{"formula": "cubic ordered AlAs0.75P0.25", "sg": "P-43m", "xc": "r²SCAN+D3(BJ)", "νH": 0.261, "hardness (Vickers, empirical estimate) [GPa]": 7.108, "longitudinal acoustic velocity (polycrystalline average) [km/s]": 6.501, "polycrystalline shear wave velocity [km/s]": 3.700, "Debye temperature derived from elastic moduli [K]": 437.3}
{"formula": "pyrochlore Lu2Hf2O7", "sg": "Fd-3m", "xc": "PBEsol", "νH": 0.273, "longitudinal acoustic velocity (polycrystalline average) [km/s]": 5.624, "polycrystalline shear wave velocity [km/s]": 3.144, "Debye temperature derived from elastic moduli [K]": 448.9}
{"formula": "cubic MgO", "sg": "Fm-3m", "xc": "PBEsol", "νH": 0.186, "longitudinal acoustic velocity (polycrystalline average) [km/s]": 9.536, "polycrystalline shear wave velocity [km/s]": 5.921, "Debye temperature derived from elastic moduli [K]": 922.1, "measured": "Poisson's ratio 0.18 (295 K, Voigt-Reuss-Hill average of measured elastic constants), longitudinal speed of sound 9.7 km/s (periclase, 298 K, isotropic aggregate (VRH)), transverse speed of sound 6.01 km/s (periclase, 298 K, isotropic average from elastic moduli), Debye temperature 946 K (periclase, single crystal)"}
{"formula": "zinc-blende BP", "sg": "F-43m", "xc": "r²SCAN+D3(BJ)", "νH": 0.117, "hardness (Vickers, empirical estimate) [GPa]": 26.97, "longitudinal acoustic velocity (polycrystalline average) [km/s]": 11.68, "polycrystalline shear wave velocity [km/s]": 7.692, "Debye temperature derived from elastic moduli [K]": 1111, "measured": "Poisson's ratio 0.19, Vickers hardness 29 GPa (polycrystal, load 4 N, Vickers), Debye temperature 950 K (calorimetric, T→0 limit from published cryogenic heat capacities)"}